Calculated properties

Nb₅Ta₃As₃P₅ [P1], S substituting for P (S_P) (next to 6 Nb), 1-in-10 replacement by r²SCAN -> substitution energy -0.2 eV
Ag₅Pd₂La₄ [P2/m], (100) facet, 22.1 Å thick layer by r²SCAN -> mean NN distance 2.865 Å, slab thickness between the outermost nuclei 21.82 Å, smallest interatomic separation 2.694 Å
MoTi₃C₃ [Cmcm], (001) facet, 10.7 Å thick layer by BEEF-vdW -> E_vac − EF 4.4 eV
NiRh₃La₂ [R-3m] by HISS -> electronic density of states near the Fermi level (within about 0.4 eV) 0.447 states/eV per atom
Ag₃CuHf₄Ge₈ [I-42m] by GAM (remark: doubtful: it includes the strain energy of another functional's geometry) -> mixing enthalpy with respect to P4/nmm HfCuGe₂ and P4/nmm HfAgGe₂ 14.62 meV per atom
Ti₂FeO₅ [Cmcm], (001) facet, 15.0 Å thick layer by HISS -> magnetic moment per atom 0.5 Bohr magnetons per atom
GaMn₂Mo [Fm-3m] by r²SCAN+SOC (remark: doubtful) -> magnetic moment per atom 1.4 Bohr magnetons per atom
IrBaSbO₆ [P312], (11-20) facet, 8.0 Å thick layer by PBEsol -> magnetic moment per atom 0.1 Bohr magnetons per atom
CrBa₂O₃F [P4/nmm], (100) facet, 9.8 Å thick layer by HISS -> VBM depth below vacuum 4.1 eV
RuCoNi2Si8 [Fmmm], Cu substituting for Ni, 1 in 4 by HISS -> electronic density of states near the Fermi level (within about 0.4 eV) 0.178 states/eV per atom
AlB2-type TiB₂ [P6/mmm], Li substituting for Ti (Li_Ti), 1-in-8 replacement by r²SCAN+SOC -> substitution energy 3.4 eV
Pd₃Pt₂Y [R-3m], (0001) facet, 7.0 Å thick layer by vdW-DF3-opt1 -> E_vac − EF 4.5 eV
Zr₂HfCN₂ [I4/mmm], (110) facet, 11.4 Å thick layer by LDA -> electronic density of states near the Fermi level (within about 0.2 eV) 0.275 states/eV per atom
ZnBeGe₂As₄ [I-4], (100) facet, 13.8 Å thick layer by HSE06 -> mean NN distance 2.338 Å, slab thickness between the outermost nuclei 14.11 Å, smallest interatomic separation 2.202 Å
Zn₅HgMg₂S₈ [P3m1], P substituting for S (P_S) (site 3 of 8), 1-in-24 replacement by PBEsol (remark: doubtful) -> net spin magnetisation per cell 0.224 μB, highest spin magnetic moment among all atomic sites 0.057 μB
Nb₅Ba₂O₉ [P4/mmm], W substituting for Nb (W_Nb) (5-fold site), 1-in-10 replacement by OFR2 (remark: doubtful) -> electronic density of states near the Fermi level (within about 0.4 eV) 0.216 states/eV per atom
Zn₁₂Ag₃Ti [P4/mmm], neutral Ti antisite on the Zn site (Ti_Zn) (site 5 of 5), 32-atom supercell by r²SCAN -> electronic density of states near the Fermi level (within about 0.4 eV) 0.373 states/eV per atom
anti-bixbyite Mg₃N₂, Se substituting for N (Se_N) (site 1 of 2), 1-in-16 replacement by AK13 -> computed maximum gap around the Fermi energy 2.264 eV, computed E_LUMO − E_HOMO 0.000 eV [measured: undoped Mg3N2 (Ia-3): band gap = 2.8 eV]
chalcopyrite GaCuSe₂ by DD-r²SCANH -> computed maximum gap around the Fermi energy 1.258 eV, computed E_LUMO − E_HOMO 1.258 eV [measured: band gap = 1.7 eV (chalcopyrite, 298 K)]
Co₃Ru₃Ta₂ [P-4m2] by BLYP -> electronic density of states near the Fermi level (within about 0.4 eV) 1.121 states/eV per atom
SnAl₂Ag₂₁ [Immm] by SOGGA -> computed energy gap 0.0 eV
Sn₂Pd₃Mg₂ [R3m] by PET-OMat-S (machine-learned potential) -> elastic stiffness constant C44 33.09 GPa, Poisson's ratio (Voigt–Reuss–Hill average) 0.326, aggregate compressional wave velocity VP 4.235 km s⁻¹, transverse sound velocity vt of the polycrystalline aggregate 2.152 km s⁻¹, Debye temperature (elastic) 269.1 K
VTi₂CN₂ [I4/mmm], (110) facet, 8.3 Å thick layer by TM -> electronic density of states near the Fermi level (within about 0.2 eV) 0.490 states/eV per atom
Ga3AlN2P2 [R3m], (11-20) surface, 3.5 Å film by r²SCAN+SOC -> EA 3.2 eV
MgMn2SnO6 [R3], F substituting for O (site 1 of 2), 1 in 24 by r²SCAN+rVV10 -> net spin magnetisation per cell 33 μB, highest spin magnetic moment among all atomic sites 4.245 μB
Pb₆S₅Te [P2/m], (110) facet, 11.0 Å thick layer by HSE06 -> surface energy per unit area 0.3 J/m^2
Zn₅Cu₄Pd [P4/mmm], (110) facet, 8.3 Å thick layer by SOGGA (remark: doubtful: it includes the strain energy of another functional's geometry) -> surface energy per unit area 1.5 J/m^2
Sr2ZrSnO6 [P21/c] by HSE06 -> computed smallest valence-to-conduction band gap at the same k-point 6.064 eV
RuBaP [P4/nmm], (101) facet, 14.9 Å thick layer by vdW-DF3-opt2 (remark: doubtful: it includes the strain energy of another functional's geometry) -> surface energy per unit area 1.0 J/m^2
YSeF [P-6m2], As substituting for Se (As_Se), dopant: As, 12.5% by vdW-DF-cx -> computed maximum gap around the Fermi energy 1.036 eV, computed E_LUMO − E_HOMO 0.000 eV
Cd₄NaP₃ [R-3m], (11-20) facet, 8.6 Å thick layer by PBEsol+D3(BJ) -> EA 4.0 eV
AuRbS₂ [Cmcm], (100) facet, 14.2 Å thick layer by r²SCAN -> surface energy per unit area 0.2 J/m^2